Calculated properties

## tetragonal CsSn₂Br₅ (space group I4/mcm)
DFT-LDA results
computed band gap: 2.31 eV
expt.: band gap = 3.3 eV (powder, diffuse reflectance)

## Ba2SrP2O8 (space group R-3m)
revTPSS results
computed band gap: 5.71 eV